{"compound": "matlockite (PbFCl)", "space_group": "P4/nmm", "measured": "optical gap = 4.59 eV (single crystal, transmission edge)", "method": "HSE06@PBE", "theoretical band-gap energy [eV]": 4.45}
{"compound": "La₂PbSnO₆ (lanthanum lead tin oxide)", "space_group": "R-3", "system": "+2% biaxial strain in the (0001) plane", "method": "HSE", "theoretical Eg^dir [eV]": 3.836}